DFT results

TaBiPb2O6 (No. 148) | DFT-PBE | formation energy: -1.76 eV per atom
Al3P2As (No. 156) | DFT (r2SCAN) | calculated band gap: 1.71 eV
LiH2OCl (No. 63), +1.5% biaxial strain in the (100) plane, other dimensions held | DFT-PBE | energy relative to the unstrained cell: 0.994 meV/atom | mean in-plane stress, positive in tension: 0.893 GPa
GaBP2 (P-6m2) | DFT (r2SCAN) | hole mass (harmonic mean over directions): 0.670 m_e
InScN2 (No. 33) | DFT (LDA) | calculated band gap: 2.11 eV
InGa4AlP6 (R3) | MACE-MPA-0 (machine-learned potential) | lowest optical phonon at the zone centre (negative if imaginary): 76.85 cm⁻¹
Y4PTe3 (No. 221) | DFT-PBE | density: 5.767 g/cm³ | mean distance to the nearest neighbour: 3.025 Å | lattice constant a: 6.051 Å | mean distance from the Te site to its 6 nearest neighbours: 3.025 Å
MgNaSb (No. 129), -3.6% biaxial strain in the (001) plane, other dimensions held | PBE+D4 (remark: doubtful: the cell isn't fully relaxed) | calculated band gap: 0.89 eV
Sn3Ge4SeTe6 (No. 8), -3% biaxial strain in the (001) plane, other dimensions held | hybrid DFT (HSE06) | calculated band gap: 0.22 eV
AgIn2Sr (No. 123) | DFT-PBEsol | lowest optical phonon at the zone centre (negative if imaginary): 72.04 cm⁻¹
GeS (No. 160), -1.5% biaxial strain in the (0001) plane | AM05 | energy relative to the unstrained cell: 3.203 meV/atom | mean in-plane stress, positive in tension: -1.793 GPa
CdPbS2 (No. 123), on the lattice of SnCdS2 | DFT (r2SCAN) | density of states within about 0.2 eV of the Fermi level: 0.101 states/eV per atom
TiHfO4 (No. 88) | AM05 | calculated smallest direct gap: 3.346 eV
Zr4Al3 (P6/mmm), +1.2% biaxial strain in the (0001) plane | PW91 | density of states within about 0.2 eV of the Fermi level: 0.513 states/eV per atom
ZrNb3O8 (No. 65), +1.2% biaxial strain in the (010) plane | DFT (r2SCAN) | volume: 10.6 Å³ per atom
TiZrPb2O6 (No. 99), -1.5% biaxial strain in the (001) plane | PET-OMat-S (machine-learned potential) | volume: 14.4 Å³ per atom
In2Sc2YN5 (No. 160) | PET-MAD-S 1.6 (machine-learned potential) | elastic constant C44: 89.72 GPa
Cu3Ir (No. 166) | DFT-PBEsol | calculated band gap: 0.00 eV
SnSi5C6 (No. 156) | DFT-PBEsol | lattice constant a: 3.159 Å | lattice constant c: 15.58 Å | density: 4.083 g/cm³ | mean distance to the nearest neighbour: 1.899 Å
FeLiP (No. 129), +3% uniaxial strain along [001] | DFT-PBEsol | density of states within about 0.2 eV of the Fermi level: 0.523 states/eV per atom | energy relative to the unstrained cell: 3.553 meV/atom | uniaxial stress, positive in tension: 2.879 GPa
CrFeRbF6 (No. 74) | DFT (r2SCAN) | magnetic moment: 0.00 μB per atom
L12 Pt3Ag, -4.5% uniaxial strain along [001] | DFT (r2SCAN) | volume: 15.6 Å³ per atom; vs experimental value: unstrained Pt3Ag (Pm-3m): volume = 14.83 Å³/atom (diffraction)
HfSrP2 (No. 166), at 1.5 GPa | revPBE | lowest optical phonon at the zone centre (negative if imaginary): 100.7 cm⁻¹
GeSiO4 (I-4), on the lattice of SnSiO4 | PET-MAD-S 1.6 (machine-learned potential) (remark: without LO-TO splitting) | highest zone-center phonon: 1046 cm⁻¹